Compound & Symmetry & Method & Result & lab value \\
\hline
FeOCl-type ZrNCl & - & HSE06 & calculated lowest direct bandgap 2.91 eV; bandgap calculated with spin–orbit coupling (SOC) 2.91 eV & ZrNCl (R-3m): smallest direct gap 3.4 eV (at an unstated temperature, by optical absorption), band gap 2.5 eV \\
SiSeS & Ima2, no. 46 & GW (G0W0 from r2SCAN) & calculated lowest direct bandgap 4.48 eV; Z factor at the valence band edge 0.78; quasiparticle renormalization factor Z at the CBM 0.81; bandgap calculated with spin–orbit coupling (SOC) 4.20 eV; calculated minimum vertical band gap in the presence of SOC 4.47 eV & - \\
Al2MgTe3Se & P1, no. 1 & HSE06 & calculated lowest direct bandgap 2.97 eV; bandgap calculated with spin–orbit coupling (SOC) 2.72 eV; calculated minimum vertical band gap in the presence of SOC 2.72 eV & - \\
TaMnLi3O6 & C2, no. 5 & HSE06 & calculated lowest direct bandgap 4.00 eV; bandgap calculated with spin–orbit coupling (SOC) 3.79 eV & - \\